Simulation summary

- Pb<sub>2</sub>HfTiO<sub>6</sub> (space group R3m): LDA hole mass (harmonic mean over directions) 0.587 m_e, energy relative to the P4mm structure 4.65 meV/atom
- hcp La: CHGNet 0.3.0 (machine-learned potential) lowest optical phonon at the zone centre (negative if imaginary) 18.53 cm⁻¹
- wurtzite ZnTe (space group P6<sub>3</sub>mc): GGA-PBEsol elastic constant C33 101.1 GPa, elastic constant C44 19.30 GPa, Poisson's ratio (Hill average) 0.302, longitudinal speed of sound in a polycrystal 3.808 km/s, transverse speed of sound in a polycrystal 2.026 km/s, elastic Debye temperature 222.2 K; vs experimental value: ZnTe (F-43m): Poisson's ratio = 0.3, longitudinal speed of sound = 3.8 km/s (298 K); ZnTe (phase not stated): Debye temperature = 220 K (calorimetric, T to 0 limit, from fit to heat capacity data)
- La<sub>2</sub>Si<sub>3</sub>O<sub>9</sub> (space group P6<sub>3</sub>/m): PBE+D3(BJ) formation energy -3.2 eV per atom
- Cs<sub>2</sub>Au<sub>2</sub>Br<sub>5</sub>Cl (space group Fmm2), +3% isotropic strain within the (001) plane: HSE06@PBE calculated band gap 1.5 eV
- ordered WGe<sub>0.5</sub>Si<sub>1.5</sub> (space group Amm2), +1.6% isotropic strain within the (001) plane: GGA-PBEsol energy relative to the unstrained cell 10.49 meV/atom, mean in-plane stress, positive in tension 7.570 GPa
- ScBiO4 (space group I-4): GGA-PBEsol formation energy -1.6 eV per atom
- rutile-type TaO<sub>2</sub>: GGA-PBEsol volume 12 Å³ per atom; vs experimental value: TaO2 (I41/a): volume = 11.31 Å³/atom (diffraction)